{"formula": "SrLuF₅", "sg": "C2/c", "xc": "PBEsol", "energy of formation [eV per atom]": -4.03}
{"formula": "LaFBr₂", "sg": "P6₃/mmc", "xc": "HSE06+D3", "computed band gap [eV]": 5.10}
{"formula": "Sn3GeO8", "sg": "Pmmm", "xc": "r²SCAN", "lattice constant a [Å]": 3.133, "lattice constant b [Å]": 6.596, "lattice constant c [Å]": 6.663, "density [g/cm³]": 6.715, "mean distance to the nearest neighbour [Å]": 1.991, "shortest distance from O to its first shell of neighbours [Å]": 1.930}
{"formula": "barium titanium selenide", "sg": "P3m1", "case": "+4.5% shear strain between [0001] and [11-20]", "xc": "GW (G₀W₀@PBEsol)", "computed smallest direct gap [eV]": 1.347, "measured": "unstrained BaTiSe3 (P31c): band gap 0.2 eV (lowest absorption edge in polarised infrared transmission)"}